ordered InP₀.₅As₀.₅ [P-4m2, no. 115], +1% uniaxial strain along [001]
functional: SevenNet-l3i5+D3(BJ) (machine-learned potential)
E_strained − E_unstrained: 0.509 meV atom⁻¹
uniaxial stress σ (positive in tension): 0.601 GPa

KLuS₂ [R-3m, no. 166], -1.5% biaxial strain in the (10-10) plane
functional: PBEsol+D3(BJ)
E_strained − E_unstrained: 3.667 meV atom⁻¹
avg. in-plane stress (+ = tension): -1.797 GPa

ordered Ga₀.₅Al₀.₅As [C222, no. 21], +3% biaxial strain in the (010) plane
functional: DFT (PBE)
V/N: 24.5 Å³/atom

MoW₂O₉ [Cmmm, no. 65]
functional: DFT (PBEsol)
unit-cell parameter a: 7.391 Å
length of lattice vector b: 12.78 Å
unit-cell parameter c: 3.796 Å
D_calc: 5.628 g/cc
average nearest-neighbour interatomic distance: 1.898 Å

GeZn₂O₃ [P6₃mc, no. 186]
functional: DFT (PBEsol)
remark: without LO-TO splitting
highest Γ-point phonon frequency: 498 1/cm

cubic ZrO₂
functional: DFT (PBEsol)
V/N: 10.8 Å³/atom
observed: volume 10.99 Å³/atom (diffraction)

Co3PdSi4 [R3]
functional: DFT (PBEsol)
D_calc: 7.225 g/cc
average nearest-neighbour interatomic distance: 2.331 Å
unit-cell parameter a: 6.324 Å
unit-cell parameter c: 7.875 Å
average distance from the Pd site to its 13 nearest neighbors: 2.596 Å

Hf2Zr3S10, sheet, -1.2% biaxial strain in its plane
functional: DFT (PBE)
IP: 6.35 eV

ordered HfTa₀.₅Nb₀.₅C₂ [P4/mmm, no. 123]
functional: DFT (PBEsol)
density of states within about 0.4 eV of the Fermi energy: 0.268 states/eV per atom

HfTiN [Cmmm, no. 65], +3.6% uniaxial strain along [001], other dimensions held
functional: DFT (PBE)
calculated bandgap: 0.00 eV

HfTa₃O₈ [C2/m, no. 12]
functional: PET-OMat-S (machine-learned potential)
bulk modulus B0: 236 GPa

SnO₂ [P3₂21, no. 154]
functional: DFT (PBE)
V/N: 18.3 Å³/atom
observed: SnO2 (P42/mnm): volume 11.92 Å³/atom (diffraction)

In3Ga3NAs5 [Pm], +0.8% uniaxial strain along [001]
functional: DFT (LDA)
calculated bandgap: 0.00 eV

Sn₂PbSi₅ [Cmm2, no. 35]
functional: DFT (r2SCAN)
D_calc: 4.750 g/cc
average nearest-neighbour interatomic distance: 2.489 Å
unit-cell parameter a: 8.245 Å
length of lattice vector b: 8.363 Å
unit-cell parameter c: 5.932 Å
average distance from the Pb site to its 4 nearest neighbors: 2.695 Å

ordered MgGe₀.₅Si₀.₅O₃ [R3, no. 146]
functional: DFT (PBEsol)
hole effective mass (harmonic mean over directions): 2.198 m0

Ca2HfZrO6 [P4/mmm]
functional: DFT (PBEsol)
calculated direct gap Eg,dir: 3.727 eV

NbSi₂ [Cmcm, no. 63], on the lattice of ZrSi2
functional: DFT (r2SCAN)
density of states within about 0.2 eV of the Fermi energy: 0.421 states/eV per atom

RbNiBr3 [P63/mmc]
functional: PBEsol+U
net magnetization: 0.40 μB/atom

Fe₆CoPt [P4/mmm, no. 123], +1.6% biaxial strain in the (100) plane
functional: PET-OMat-S (machine-learned potential)
E_strained − E_unstrained: 5.893 meV atom⁻¹
avg. in-plane stress (+ = tension): 4.629 GPa

ordered Sn₀.₁₂₅Si₀.₈₇₅ [Amm2, no. 38], at 1.5 GPa
functional: PET-OMat-S (machine-learned potential)
V/N: 21.7 Å³/atom

WIr₃O₈ [R-3, no. 148], +2.4% biaxial strain in the (0001) plane
functional: DFT (PBEsol)
calculated bandgap: 0.00 eV

ordered Sn₀.₅Ge₀.₂₅Si₀.₂₅ [Pmm2, no. 25]
functional: GFN1-xTB (tight binding)
remark: without LO-TO splitting
highest Γ-point phonon frequency: 345 1/cm

moganite (SiO₂), -1% uniaxial strain along [001]
functional: DFT (PBEsol)
hole effective mass (harmonic mean over directions): 3.002 m0
E_strained − E_unstrained: 0.437 meV atom⁻¹
uniaxial stress σ (positive in tension): -0.607 GPa

RbSn₂PCl₆ [P4/mmm, no. 123], +2.4% biaxial strain in the (100) plane
functional: DFT (PBEsol)
unit-cell parameter c: 11.05 Å
D_calc: 2.991 g/cc
average nearest-neighbour interatomic distance: 2.899 Å
d_min(P–first shell): 3.774 Å
distance from P to its farthest first-shell neighbor: 4.097 Å
ε⊥ (normal to the (100) plane): -0.672 %